Calculated properties

formula & symmetry & expt. & theory & remark & result \\
\hline
hübnerite (manganese tungsten oxide) & - & - & DFT-PBEsol & in its own antiferromagnetic order & magnetization M 0.00 μB per atom \\
fcc metallic silver & - & shear modulus = 29 GPa (fcc), Young's modulus = 82.7 GPa (293 K, isotropic aggregate), Poisson's ratio = 0.37 (fcc, annealed), C11 = 124 GPa (single crystal, 300 K), C12 = 93.7 GPa (single crystal, 298 K) & r2SCANh & - & rigidity modulus μ of the isotropic aggregate 28.1 GPa; isotropic Young's modulus 77.1 GPa; Poisson's ratio (polycrystalline average) 0.371; single-crystal elastic constant C11 119 GPa; single-crystal elastic constant C12 90.5 GPa; single-crystal elastic constant C13 90.5 GPa \\
beta-cadmium tellurite & - & volume = 14.95 Å³/atom (293 K, diffraction) & MS2 & - & mean atomic volume 14.9 Å3/atom \\
osmium & P6$_{3}$/mmc & bulk modulus = 395 GPa (quasi-hydrostatic, helium pressure medium, high-pressure compression) & r2SCAN+rVV10 & - & incompressibility 442 GPa \\
Eu$_{3}$Sb$_{4}$S$_{9}$ & Pnma & - & r2SCANh & - & spin contribution to the Eu magnetic moment 6.89 μB \\
PbO-type ferrous telluride & - & - & PBE+U & in its own antiferromagnetic order & magnetization M 0.00 μB per atom \\
almandine garnet Fe$_{3}$Al$_{2}$Si$_{3}$O$_{12}$ & - & - & vdW-DF2 & in its own antiferromagnetic order & magnetization M 0.00 μB per atom \\
hP12-WB2 & P63/mmc & - & BEEF-vdW & - & single-crystal elastic constant C33 679 GPa; single-crystal elastic constant C44 222 GPa; single-crystal elastic constant C66 225 GPa \\
hexagonal yttrium indate & P6$_{3}$cm & static permittivity = 10 (hexagonal, 298 K, impedance analysis) & HSE06+D3 & - & static dielectric constant κ 12.0 \\
VAu$_{2}$ & Cmcm & volume = 15.93 Å³/atom (diffraction) & MACE-MPA-0 (a learned potential that was trained on PBE), at its own relaxed structure and not DFT's & in space group I4/mmm & mean atomic volume 16.7 Å3/atom \\
trigonal dilithium hexafluorozirconate & - & a = 4.97, c = 4.66 Å & r2SCANh & - & a-axis lattice constant 4.939 Å; unit-cell parameter c 4.632 Å \\
scheelite-type PbWO4 & I41/a & bulk modulus = 64 GPa (scheelite, 298 K, isothermal, K' fixed at 4, high-pressure X-ray diffraction) & PBE+D3 & D3 may have made this false & incompressibility 63 GPa \\